Simulation summary

[DFT (PBE)] ordered NiGe₀.₂₅Si₀.₇₅ (R3), biaxially strained by -0.5% in the (112̄0) plane: calculated band gap = 0.00 eV
[DFT (PBEsol)] ordered Sc₀.₇₅In₀.₂₅N (R3̄m), at 20 GPa: calculated band gap = 0.49 eV
[GW (G₀W₀@LDA)] HfSnS3Se (P3m1), +2.4% uniaxial strain along [1-100], other dimensions held: calculated band gap = 1.04 eV
[DFT (PBE)] ordered Al₀.₅Ga₁.₅O₃ (R3), biaxially strained by -2% in the (0001) plane: mean electron mass = 0.28 m_e
[GLLB-SC] KAlSiO₄ (P31c), biaxially strained by -3% in the (0001) plane: hole mass (harmonic mean over directions) = 2.224 m_e
[DFT (PBEsol)] YTe₂I₂, freestanding sheet: mean electron mass = 1.58 m_e
[PET-MAD-S 1.6 (machine-learned potential)] Sc2InGa2N5 (Immm), at 6 GPa: volume = 10.6 Å³/atom
[DFT (PBEsol)] Ge3SSeTe (P3m1): calculated band gap = 0.33 eV
[DFT (PBE)] ordered Sc₀.₈₇₅In₀.₁₂₅N (P2/m): shortest distance from N to its first shell of neighbours = 2.215 Å, longest distance from N to its first shell of neighbours = 2.344 Å
[LAK] CdPbBi2 (P-4m2) (remark: doubtful: it includes the strain energy of another functional's geometry): energy of formation = 0.26 eV/atom
[GFN1-xTB (tight binding)] zinc-blende Si₀.₅Ge₀.₅, biaxially strained by +0.75% in the (001) plane: calculated smallest direct gap = 1.840 eV
[DFT (PBEsol)] LiAu6Cd (P4/mmm): energy of formation = -0.24 eV/atom
[GLLB-SC] ZrAsBr, sheet, +1% biaxial strain in its plane: calculated smallest direct gap = 3.208 eV
[LAK] Pd: volume = 16.4 Å³/atom; vs lab value: volume 14.71 Å³/atom (diffraction)
[PW91] Hf₆S₁₀TeSe, freestanding sheet, under an in-plane biaxial strain of +1% (remark: doubtful): electron affinity = 5.10 eV
[LDA+SOC] TaMoS2Te2 (P3m1): density of states within about 0.2 eV of the Fermi level = 0.504 states/eV per atom
[HSE03] In2GaAlO6 (R3), +4.5% biaxial strain in the (10-10) plane, other dimensions held: calculated smallest direct gap = 2.933 eV
[r2SCAN meta-GGA] lithium scandium fluoride LiScF₄ (R3̄m) (remark: doubtful): hole mass (harmonic mean over directions) = 2.593 m_e
[DFT (PBEsol)] W5Ge3Si7 (Fmm2), +0.75% biaxial strain in the (001) plane: density of states within about 0.4 eV of the Fermi level = 0.172 states/eV per atom
[DFT (PBE)] GaAlAsSb (P3m1): volume = 26.9 Å³/atom
[DFT (PBE)] ordered LiTa₀.₅Nb₀.₅S₃ (Pmc2₁): density = 3.804 g/cm³, mean distance to the nearest neighbour = 2.413 Å, lattice constant a = 3.467 Å, lattice constant b = 15.40 Å, lattice constant c = 7.851 Å, mean distance from the Li site to its 4 nearest neighbours = 2.615 Å
[DFT (PBE)] hafnium vanadium oxide HfVO₄ (Cmmm): volume = 11.4 Å³/atom
[revPBE] iron zinc oxide FeZnO₂ (C2/m) (remark: not the ground state): volume = 10.3 Å³/atom
[DFT (PBEsol)] TiSn₃S₆Se₂ (Cm), biaxially strained by -2.4% in the (001) plane: volume = 22.3 Å³/atom
[DFT (PBE)] magnesium calcium oxide MgCaO₂ (Ama2): volume = 15.5 Å³/atom
[WC] Si₂GeO₆ (C2) (remark: doubtful: it includes the strain energy of another functional's geometry): energy of formation = -2.37 eV/atom
[MACE-MPA-0 (machine-learned potential)] YCuOSe (R3m): elastic constant C44 = 13.04 GPa, Poisson's ratio (Hill average) = 0.377, longitudinal speed of sound in a polycrystal = 4.294 km/s, transverse speed of sound in a polycrystal = 1.906 km/s, elastic Debye temperature = 243.2 K
[DFT (PBEsol)] NbPSe (Immm), [010] axis strained uniaxially by +2%: calculated band gap = 0.00 eV
[revPBE+D3(BJ)] Na4BrCl3 (Pm-3m): volume = 22.9 Å³/atom
[DFT (PBEsol)] indium tin niobium oxide InSn₂NbO₆ (P4/mmm): volume = 13.6 Å³/atom
[DFT (PBEsol)] ordered Ta₀.₂Nb₀.₈N (P6̄m2): energy of formation = -1.38 eV/atom
[MACE-MPA-0 (machine-learned potential)] sodium bismuth titanium oxide NaBiTi₂O₆ (R3): energy relative to the P4/mmm structure = -54.29 meV/atom